Calculated properties

When MoO2 (Pbcn) is calculated with r2SCAN+U, the average volume per atom is 11.5 Å³ per atom. Measurements on MoO2 (P21/c) find a volume of 10.96 Å³/atom (diffraction). We ran r²SCAN on L10 TaIr and found that its average volume per atom is 15.8 Å³ per atom. Measurements on TaIr (Pmma) find a volume of 15.47 Å³/atom (diffraction).